Computed values

Crystal, Space group, System, experiment, Method, Remark, Result
BaSrHf2O6, P4/mmm, -, -, PBEsol, -, density 8.017 g/cm³; mean distance to the nearest neighbour 2.232 Å; lattice constant a 5.835 Å; lattice constant c 4.124 Å; mean distance from Hf to its 6 nearest neighbours 2.063 Å
SnGeO4(1 0 0) surface, P-42_1m, 9.2 Å thin film, -, r2SCAN, -, mean distance to the nearest neighbour 1.892 Å; distance between the film's outermost nuclei 8.999 Å; shortest distance between two atoms 1.800 Å
Al4P2S3, P-6m2, -, -, PW91, doubtful, density of states within about 0.4 eV of the Fermi level 0.184 states/eV per atom
ThIr3B2, P6/mmm, -, volume = 13.84 Å³/atom (diffraction), PBEsol, -, volume 14 Å³/atom